First-principles data

Q: What does r2SCAN meta-GGA give for orthorhombic CrNi3 in Pmmm (remark: doubtful)?
A: The volume is 11.0 Å³ per atom.

Task: estimate the MACE-MPA-0 (machine-learned potential) result for monoclinic Ni2Ti3Cu3Al2 in Pm.
Answer: volume 13.8 Å³ per atom

Task: estimate the SevenNet-0 (machine-learned potential) result for tetragonal Fe2Co2Al3Si in P4/mmm.
Answer: volume 11.4 Å³ per atom

Q: What does rVV10 give for monoclinic C10H8I2N2Pt in C2/c (at 4 GPa)?
A: The volume is 10.9 Å³ per atom.
Measurements on C10H8I2N2Pt (C2/c) at ambient pressure find a volume of 13.24 Å³/atom (295 K, diffraction).